Calculated properties

According to PBEsol, body-centered cubic Ir has a cell volume per atom of 14.6 A^3/atom. Measurements on Ir (Fm-3m) find a volume of 14.15 Å³/atom (diffraction).
According to PBEsol, NiSb [No. 63] has a cell volume per atom of 16.9 A^3/atom. When NiSb (P63/mmc) is measured, the volume is 17.28 Å³/atom (diffraction).
At the MACE-MPA-0 (machine-learned potential) level, Pb₂HfZrO₆ [No. 123] shows a cell volume per atom of 14.6 A^3/atom.
At the r²SCAN level, TeSe₃ [No. 123] shows a cell volume per atom of 24.9 A^3/atom.
At the PBE level, Ga₇AlP₃As₅ [No. 8] (under uniaxial strain of +3% in the [001] direction) shows a cell volume per atom of 23.0 A^3/atom.
According to PBEsol, Hf₃Si₃N₈ [No. 6] has a cell volume per atom of 13.3 A^3/atom.
According to PW91, ordered AlP₀.₇₅As₀.₂₅ [No. 38] (-1.2% equibiaxial strain in (001)) has a cell volume per atom of 21.2 A^3/atom.
According to PBEsol, ordered Ge₀.₅Si₀.₅O₂ [No. 5] (-3% equibiaxial strain in (001)) has a cell volume per atom of 14.8 A^3/atom.
At the PBEsol level, In₃Ga₂AlSb₆ [No. 8] (-1.5% equibiaxial strain in (001)) shows a cell volume per atom of 31.0 A^3/atom.
At the MACE-MPA-0 (machine-learned potential) level, ZrMoO₅ [No. 6] (-2% equibiaxial strain in (010)) shows a cell volume per atom of 14.1 A^3/atom.
At the PET-MAD-S 1.6 (machine-learned potential) level, CaAgAs [No. 194] shows a cell volume per atom of 22.4 A^3/atom. Experiment gives CaAgAs (P-62m) a volume of 21.32 Å³/atom (diffraction).
According to PET-OMat-S+D3(BJ) (machine-learned potential), WMoSe₂Te₂ [No. 156] (at a pressure of 1.5 GPa) has a cell volume per atom of 21.4 A^3/atom.
At the SevenNet-l3i5+D3(BJ) (machine-learned potential) level, Na₂La₂Zr₃O₁₀ [No. 139] shows a cell volume per atom of 14.8 A^3/atom.
According to PBEsol, L12 Pd3Au [Pm-3m] has a cell volume per atom of 15.2 A^3/atom.
According to PET-OMat-S (machine-learned potential), HfSi₂N₄ [No. 122] has a cell volume per atom of 10.6 A^3/atom.
At the PBE level, Fe₂Pd₅Cu₃B₂ [No. 216] shows a cell volume per atom of 12.5 A^3/atom.
According to PBEsol, ordered Zr₀.₇₅Ti₀.₂₅S₂ [No. 25] has a cell volume per atom of 23.0 A^3/atom.
At the r²SCAN level, H₂HfWO₆ [No. 148] shows a cell volume per atom of 9.0 A^3/atom.
At the EAM (force field) level, Ti₂CoCu [No. 123] (+2% equibiaxial strain in (100)) shows a cell volume per atom of 14.6 A^3/atom.
At the r²SCAN level, YInN₂ [No. 129] shows a cell volume per atom of 13.7 A^3/atom.
According to PET-OMAD-S (machine-learned potential), wurtzite Si₀.₅Ge₀.₅ (under uniaxial strain of -1.2% in the [112̄0] direction) has a cell volume per atom of 21.0 A^3/atom.
According to PBEsol, cuprite Cu₂O has a cell volume per atom of 12.5 A^3/atom. Experiment gives it a volume of 12.96 Å³/atom (diffraction).
At the PBE level, Sn5C3Ge2 [I-4m2] (at 3 GPa) shows a cell volume per atom of 20.4 A^3/atom.
At the r2SCAN+rVV10 level, PbSrZrSnO6 [F-43m] shows a cell volume per atom of 13.8 A^3/atom.
According to MACE-MPA-0 (machine-learned potential), Pb₄HgS₅ [No. 119] has a cell volume per atom of 34.7 A^3/atom.
According to SevenNet-l3i5+D3(BJ) (machine-learned potential), ordered Ga₀.₅Al₁.₅O₃ [No. 146] has a cell volume per atom of 8.9 A^3/atom.
According to PET-MAD-S 1.6 (machine-learned potential), ordered Ga₀.₂Al₀.₈P [No. 119] (+1% equibiaxial strain in (001)) has a cell volume per atom of 20.7 A^3/atom.
At the PBEsol level, ordered Sn₀.₅Si₄.₅C [No. 8] (under uniaxial strain of -2% in the [010] direction) shows a cell volume per atom of 17.0 A^3/atom.
According to MACE-MPA-0 (machine-learned potential), CdMnGeO₄ [No. 74] (+1.2% equibiaxial strain in (001)) has a cell volume per atom of 12.8 A^3/atom.
At the PBE level, Ba₃TiO₅ [No. 140] (+0.5% equibiaxial strain in (110)) shows a cell volume per atom of 18.4 A^3/atom.
At the LDA level, Sc₂InN₃ [No. 164] (under uniaxial strain of +2% in the [0001] direction) shows a cell volume per atom of 11.4 A^3/atom.
According to PET-OMAD-S+D3(BJ) (machine-learned potential), YScO₃ [No. 10] (-0.5% equibiaxial strain in (001)) has a cell volume per atom of 11.8 A^3/atom.